First-principles data

compound & symmetry & case & method & remark & result & experiment \\
\hline
half-Heusler SnCuMg & - & (110)-oriented surface, 6.5 Å thick film & PBEsol & - & avg. NN distance r$_{NN}$ 2.623 Å; z$_{max}$ − z$_{min}$ of the slab's atomic positions 4.479 Å; shortest interatomic contact 2.584 Å & - \\
PbSrBr$_{2}$I$_{2}$ & #12 & two-dimensional (2D) nanosheet, 1 layer thick & HSE06@PBE & - & EA 3.6 eV & - \\
ordered Si$_{0.75}$Ge$_{0.25}$O$_{2}$ & #156 & - & PBEsol0 & - & calculated E$_{gap}$ 7.4 eV & - \\
ZrSn3S8 & R-3m & - & MACE-MPA-0 (machine-learned potential) & - & Voigt–Reuss–Hill shear modulus 22.48 GPa; aggregate Young's modulus Y (VRH) 56.06 GPa; elastic stiffness constant C$_{11}$ 72.94 GPa; elastic stiffness constant C$_{12}$ 22.81 GPa; elastic stiffness constant C$_{13}$ 16.15 GPa; elastic stiffness constant C$_{33}$ 76.41 GPa & - \\
Pb6S3SeTe2 & C2/m & (100) surface, 13.2 Å film & PBE & - & calculated E$_{gap}$ 1.0 eV & - \\
PtSTe & P-3m1 & - & r2SCAN+D3(BJ) & - & lattice parameter a 3.816 Å; c-axis lattice parameter 9.927 Å & - \\
ordered Ga$_{0.5}$Al$_{0.5}$As & #156 & (11-20)-oriented surface, 4.0 Å thick film & PBE+D4 & - & EA 3.7 eV & - \\
ordered Ta$_{0.5}$Nb$_{0.5}$As$_{0.5}$P$_{0.5}$ & #44 & - & PET-MAD-S 1.6 (machine-learned potential) & - & formation energy -0.9 eV atom⁻¹ & - \\
sinoite (Si$_{2}$N$_{2}$O) & - & Ga at the Si position (Ga$_{Si}$), substitution level 1/12 & LAK & - & total spin moment per cell 0.951 Bohr magnetons; maximum spin magnetic moment on a single atom 0.128 Bohr magnetons & - \\
CdCaI$_{4}$ & #10 & two-dimensional (2D) nanosheet, 1 layer thick & PET-MAD-S 1.6+D3(BJ) (machine-learned potential) & - & cleavage energy E$_{cl}$ 0.2 J/m^2 & - \\
MgTe & #181 & (10-10)-oriented surface, 10.3 Å thick film & HSE06@PBE & - & calculated minimum direct band gap 2.702 eV & bulk MgTe (F-43m): band gap 3.6 eV \\
TiW & Cmmm & - & SevenNet-l3i5 (machine-learned potential) & - & mean atomic volume 16 Å³/atom & - \\
HfPt2S6 & C2/m & sheet, 2 layers & r2SCAN+rVV10 & - & EA 5.0 eV & - \\
BiTaSe4 & Cm & - & PBE+D3(BJ) & - & lattice parameter a 12.45 Å; unit cell dimension b 3.624 Å; c-axis lattice parameter 6.784 Å; mass per unit volume 7.786 g/cc; avg. NN distance r$_{NN}$ 2.627 Å; cell angle beta (conventional cell) 100.5 ° & - \\
WTa$_{3}$O$_{8}$ & #12 & - & PBEsol & - & DOS near E$_{F}$ (about ±0.4 eV) 0.410 states/eV per atom & - \\
Hf3ZrS5Se3 & Pm & sheet, 1 layer & r2SCAN+D3(BJ) & - & hole effective mass m$_{h}$* harmonically averaged over directions 0.225 m₀ & - \\
GaAl5N6 & R3 & neutral Ga-on-Al antisite (site 3 of 3), 48-atom cell, from the pure elements & revPBE+D3(BJ) & doubtful: it includes the strain energy of another functional's geometry & E$_{form}$ 1.8 eV & - \\
Hg$_{3}$Cd$_{2}$MgS$_{6}$ & #8 & - & r2SCAN & - & hole effective mass m$_{h}$* harmonically averaged over directions 0.253 m₀; maximum phonon frequency at Γ (simulation cell) 332.8 cm-1; E$_{mix}$ (ref. CdHgS$_{2}$ and MgHgS$_{2}$, both R3m) -0.117 meV per atom & - \\
Al$_{4}$TaTi & #38 & neutral vacancy on the Al sublattice (V$_{Al}$) (site 3 of 4), calculated in a cell of 36 atoms & PBE & - & DOS near E$_{F}$ (about ±0.4 eV) 0.448 states/eV per atom & - \\
NiFe & C2/m & - & PET-OMat-S (machine-learned potential) & - & mean atomic volume 11 Å³/atom & NiFe (P4/mmm): volume 11.49 Å³/atom (diffraction) \\
SbAs & #160 & - & MACE-MPA-0 (machine-learned potential) & doubtful: it relaxed to a cell whose proportions differ from the given one's by over 8% & mean atomic volume 27 Å³/atom & SbAs (R-3m): volume 25.35 Å³/atom (diffraction) \\
CsCl-type CsH & Pm-3m & (110) surface, 13.6 Å film & r2SCAN & - & ionization potential 3.0 eV & - \\
ordered In$_{0.25}$Ga$_{0.75}$Te$_{0.25}$Se$_{0.75}$ & #156 & Sb at the Se position (Sb$_{Se}$) (site 2 of 3), substitution level 1/12 & PBE0 & - & calculated widest band gap in the vicinity of the Fermi level 0.994 eV; calculated highest occupied to lowest unoccupied eigenvalue gap 0.000 eV & - \\
ZnTe & F-43m & (110) surface, 10.6 Å film & HSE06 & - & calculated minimum direct band gap 2.788 eV & bulk ZnTe (cubic, F-43m): band gap 2.26 eV (300 K) \\
NbWMoS6 & Cm & - & PBE+D3(BJ) & - & DOS near E$_{F}$ (about ±0.2 eV) 0.339 states/eV per atom & - \\
Nb$_{2}$Zr$_{2}$Sr$_{3}$O$_{12}$ & #166 & - & PBEsol & - & lattice parameter a 5.746 Å; c-axis lattice parameter 27.66 Å; mass per unit volume 5.184 g/cc; avg. NN distance r$_{NN}$ 2.131 Å; average distance from Sr to its 12 nearest neighbors 2.845 Å & - \\
Mn$_{2}$IrFe & #225 & neutral vacancy on the Ir sublattice (V$_{Ir}$), calculated in a cell of 32 atoms & PBE & - & mean outward displacement of first-shell atoms from the defect site -0.149 Å; largest atomic shift in the host crystal 0.149 Å & - \\
wurtzite CdTe & - & (11-20)-oriented surface, 13.8 Å thick film & PBE+D3(BJ) & - & EA 3.9 eV & CdTe (zinc blende, F-43m): electron affinity 4.3 eV \\
ZnMnTe$_{2}$ & #115 & neutral Mn-on-Zn antisite defect (Mn$_{Zn}$), 32-atom simulation cell, with respect to the elemental phases & PBEsol & - & E$_{form}$ 1.0 eV & - \\
SnGePCl & #31 & - & rev-vdW-DF2 & - & mean atomic volume 25 Å³/atom & - \\
Li$_{4}$NI & #166 & neutral vacancy on the Li sublattice (V$_{Li}$) (6-fold site), calculated in a cell of 24 atoms & PBEsol & - & maximum spin magnetic moment on a single atom 0.153 Bohr magnetons & - \\
Al$_{3}$Ag & - & film, in (11-20) orientation,, roughly 10 Å in thickness, outermost Ag sites occupied by Mg & RPBE & doubtful & DOS near E$_{F}$ (about ±0.2 eV) 0.473 states/eV per atom & - \\